Simulation summary

Within GFN1-xTB (tight binding), W2ZrS6 [P3m1] is found to have a calculated E_gap of 0.00 eV. Within HSE06@PBE, wurtzite zinc oxide (-2% uniaxial strain along [11-20]) is found to have a calculated E_gap of 2.41 eV. Measurements on unstrained ZnO (wurtzite, P63mc) find a band gap of 3.37 eV. Within PW91, CaSrSn2O6 [Fm-3m] is found to have an average volume per atom of 13.7 Å^3/atom. Within MACE-MPA-0+D3(BJ) (machine-learned potential), bismuth niobate [P-4m2] is found to have an average volume per atom of 12.2 Å^3/atom. When BiNbO4 (P-1) is measured, the volume is 13.55 Å³/atom (diffraction). cubic PbHfO3 [Pm-3m] was studied in PBEsol, where its Poisson's ratio (Voigt–Reuss–Hill average) equals 0.280, its polycrystalline P-wave velocity equals 5.554 km s⁻¹, its speed of sound (shear waves, polycrystal) equals 3.071 km s⁻¹ and its elastic Debye temperature θ_D equals 423.8 K. Ga7AlP3As5 [Pm] was studied in PBEsol, where its minimum first-shell coordination distance d_min of Al equals 2.365 Å and its longest Al–X distance (X = first-shell neighbor) equals 2.441 Å. Within PET-OMat-S (machine-learned potential), TiTa3O8 [P2/m] is found to have an average volume per atom of 11.7 Å^3/atom. Within PBEsol, CdHg2Te3 [C2] is found to have a calculated E_g^dir of 0.569 eV.